Calculated properties

tetragonal BaIr2P2 (space group I4/mmm, tetragonal) / r2SCAN+rVV10 / volume 20 A^3/atom; vs experiment: volume 19.58 Å³/atom (diffraction)
tetragonal LuRe2Si2 (space group I4/mmm, tetragonal) / r2SCAN meta-GGA / volume 17 A^3/atom
orthorhombic PbSbO2Br (space group Cmcm, orthorhombic) / r2SCAN+rVV10 / volume 20 A^3/atom
CaY2H4O2 (space group Imm2) / r2SCAN meta-GGA / volume 13 A^3/atom
tetragonal CsBa2Ta3O10 (space group P4/mmm, tetragonal) / r2SCAN meta-GGA / volume 16 A^3/atom
MgZrIr2 (space group P4/mmm) / r2SCAN meta-GGA / volume 16 A^3/atom
hexagonal LiAc3AlS7 (space group P63, hexagonal) / r2SCAN meta-GGA / volume 24 A^3/atom
hexagonal SrRh3B2 (space group P6/mmm, hexagonal) / r2SCAN meta-GGA / volume 14 A^3/atom
monoclinic NaSbO2 (sodium antimonite) (space group C2/c, monoclinic) / r2SCAN meta-GGA / volume 15 A^3/atom
CaLa2S4 (space group I-42d) / r2SCAN meta-GGA / volume 24 A^3/atom
monoclinic CsNb(AsO4)2 (space group C2/m, monoclinic) / r2SCAN+rVV10 / volume 17 A^3/atom
rhombohedral RhF3 (rhodium trifluoride) (space group R-3c, rhombohedral) / r2SCAN meta-GGA / volume 12 A^3/atom; vs experiment: volume 11.64 Å³/atom (diffraction)